Simulation summary

We ran HSE06+D3(BJ) on a free-standing 2D crystal of tin(IV) sulfide and found that its theoretical bandgap energy is 2.43 eV. We ran HSE06@PBE on rock-salt CaSe (Fm-3m) and found that its theoretical bandgap energy is 3.09 eV. Experimentally, it has a band gap of 3.85 eV (NaCl type, single crystal, 2 K, indirect, X conduction band to Γ valence band). When Nb1 Sc1 Si2 (Pmn2$_{1}$) is calculated with revPBE, the theoretical bandgap energy is 0.00 eV. We ran LDA+SOC on a sheet of BSb (two layers, turned 180°, Sb over Sb) and found that its theoretical bandgap energy is 0.00 eV. When Mo1 S4 W1 (P$\bar{6}$m2) is calculated with B3LYP, the theoretical bandgap energy is 1.77 eV. Experimentally, Mo1 S4 W1 (alloy, P63/mmc) has a band gap of 1.4 eV (photoluminescence at ambient conditions). We ran DFT-LDA on B1 N2 Sc1 (P3m1) and found that its theoretical bandgap energy is 1.86 eV. We ran rev-vdW-DF2 on Mo1 Se1 Te1 (P6$_{3}$mc) and found that its theoretical bandgap energy is 0.61 eV. When In1 O1 Se1 Y1 (Pmm2) is calculated with GGA-PBE (remark: doubtful: the gap is so narrow that the bands may be crossed or inverted), the theoretical bandgap energy is 0.13 eV. We ran GGA-PBEsol on calcite-type ScBO3 (R-3c) and found that its theoretical bandgap energy is 4.23 eV. We ran HSE06@PBE on Sn2SiGeC4 (P-4m2) (1 + 1 superlattice) and found that its theoretical bandgap energy is 1.98 eV. When CsKSn2P2 (P3m1) (1 + 1 superlattice) is calculated with GW (G0W0 from PBE), the theoretical bandgap energy is 1.08 eV. We ran PW91 on In1 K1 O1 Se1 (Pmm2) and found that its theoretical bandgap energy is 0.00 eV. When C4 Hf1 Nb2 Ta1 (P$\bar{6}$m2) (1 + 1 superlattice) is calculated with GGA-PBEsol, the theoretical bandgap energy is 0.00 eV. We ran GLLB-SC on Al2 As1 P1 (P$\bar{4}$m2) (1 + 1 superlattice) and found that its theoretical bandgap energy is 2.29 eV. We ran WC on As1 In6 P1 Sb4 (P3m1) (2 + 2 superlattice) and found that its theoretical bandgap energy is 0.00 eV. We ran GGA-PBEsol on Co1 Fe6 Mn1 (Amm2) and found that its theoretical bandgap energy is 0.00 eV.